Simulation summary

compound; symmetry; system; measured; functional; remark; result
cubic NbVK2O6; Fm-3m; -; -; HSE; -; calculated E_gap 1.69 eV
orthorhombic SnHfO4; Cmmm; at 8 GPa; -; r²SCAN; doubtful; enthalpy relative to the I41/a phase -18.82 meV atom⁻¹
monoclinic PdNiGeSi; Pm; -; -; GGA-PBEsol; -; enthalpy of formation -0.47 eV atom⁻¹
zinc blende CdO; -; -; CdO (Fm-3m): volume = 12.95 Å³/atom (diffraction); r²SCAN; -; volume per atom 16.5 Å3/atom
Pb2SnNbO6; P4/mmm; -; -; LDA; -; volume per atom 13.0 Å3/atom
CdCl2-type CoCl2; R-3m; -; ordered moment = 3.1 μB (rhombohedral, for Co, neutron diffraction); LDA; -; largest local magnetic moment (spin contribution) 2.476 μ_B
cubic FeNbSb; F-43m; +4.5% uniaxial strain along [001]; -; GW (G₀W₀@PBEsol); -; calculated min. direct gap 0.792 eV
orthorhombic CoAg5O4; Pmn21; -; -; r²SCAN; -; largest local magnetic moment (spin contribution) 2.850 μ_B
orthorhombic HfGeSi2O8; Cmm2; -; -; GW (G₀W₀@PBE); -; calculated E_gap 4.89 eV
trigonal CrZrHfN3; P3m1; -; -; HSE; -; largest local magnetic moment (spin contribution) 2.478 μ_B
rhombohedral Pb3BiRb2; R-3m; -; -; GGA-PBE; doubtful; near-Fermi-level density of states (DOS, window half-width ≈ 0.2 eV) 0.512 states/eV per atom
L12 ScPd3; Pm-3m; -; volume = 15.50 Å³/atom (diffraction); GGA-PBEsol; -; volume per atom 15.3 Å3/atom
tetragonal Ti2LaKO6; P4/mmm; -1% biaxial strain in the (001) plane; -; LDA; -; strain perpendicular to the (001) plane 0.726 %
SnC; R3m; -1.5% biaxial strain in the (0001) plane; -; GGA-PBE; -; "directional harmonic mean hole mass ⟨1/mh*⟩⁻¹ 0.210 m₀; E_strained − E_unstrained 7.323 meV atom⁻¹; mean biaxial stress (tension positive) -4.897 GPa"
CsTiBr3; P63/mmc; +3% biaxial strain in the (0001) plane; -; PET-OMat-S (machine-learned potential); -; "E_strained − E_unstrained 4.011 meV atom⁻¹; mean biaxial stress (tension positive) 0.593 GPa"
hexagonal NiFeGe; P63/mmc; +2.4% biaxial strain in the (11-20) plane; -; TPSS; -; "near-Fermi-level density of states (DOS, window half-width ≈ 0.2 eV) 0.559 states/eV per atom; electron spin polarization in an energy window around EF -27.24 %; largest local magnetic moment (spin contribution) 2.413 μ_B"
infinite-layer CoCaO2; P4/mmm; +0.8% uniaxial strain along [100]; -; rigid-ion Morse (force field); -; "E_strained − E_unstrained 0.440 meV atom⁻¹; uniaxial stress σ (positive in tension) 1.428 GPa"
tetragonal Ba2SbNbO6; P4/mmm; -; -; MACE-MPA-0 (machine-learned potential); -; "C44 43.99 GPa; Poisson's ratio (Hill) 0.276; longitudinal sound speed in the polycrystalline material 5.349 km/s; aggregate shear-wave velocity VS 2.975 km/s; Debye temperature (elastic) 395.2 K"
rhombohedral VTiCSi; R3m; -; -; GGA-PBEsol; -; "near-Fermi-level density of states (DOS, window half-width ≈ 0.2 eV) 0.794 states/eV per atom; mean magnitude of the group velocity on the Fermi surface 2.835 10⁵ m/s"
huntite-type YGa3B4O12; R32; -; -; r²SCAN; -; volume per atom 9.7 Å3/atom
WGeSi; Cmmm; -2.4% biaxial strain in the (001) plane; -; GGA-PBEsol; -; calculated E_gap 0.00 eV
Sc3In3AlN7; Cm; +1% biaxial strain in the (001) plane; -; r²SCAN; -; "maximum distance from Al to its first-shell neighbors 2.220 Å; strain perpendicular to the (001) plane -0.514 %"
trigonal GaInN2; P3m1; -1.5% uniaxial strain along [1-100]; -; GGA-PBEsol; -; "E_strained − E_unstrained 1.868 meV atom⁻¹; uniaxial stress σ (positive in tension) -2.898 GPa"
orthorhombic Sn3TiO8; Immm; -4.5% uniaxial strain along [100], other dimensions held; -; GGA-PBE; without LO-TO splitting; highest phonon wavenumber at q = 0 (without LO–TO splitting) 769 cm⁻¹